3R-MoSe2 [R3m], +1.5% uniaxial strain along [1-100], other dimensions held | r²SCAN+D3(BJ) (remark: without LO-TO splitting) | highest Γ-point phonon frequency 351 1/cm; vs experiment: MoSe2 (2H, P63/mmc): highest zone-centre phonon = 353 cm⁻¹ (few layers, film, 2 layers, 300 K, confocal Raman)
Sc1 Se2 Zn1 [R-3m, rhombohedral] | HSE06 | DOS within ~0.2 eV of E_F 0.392 states/eV per atom | avg. Fermi velocity v_F 4.297 10⁵ m/s
Cd1 Cl6 P1 Tl1 [P312, trigonal] | GGA-PBEsol (remark: without LO-TO splitting) | highest Γ-point phonon frequency 295 1/cm
B4 MgSe, uniaxial strain ∥ [11-20]: +1.5% | LDA | atomic volume 25.4 Å³/atom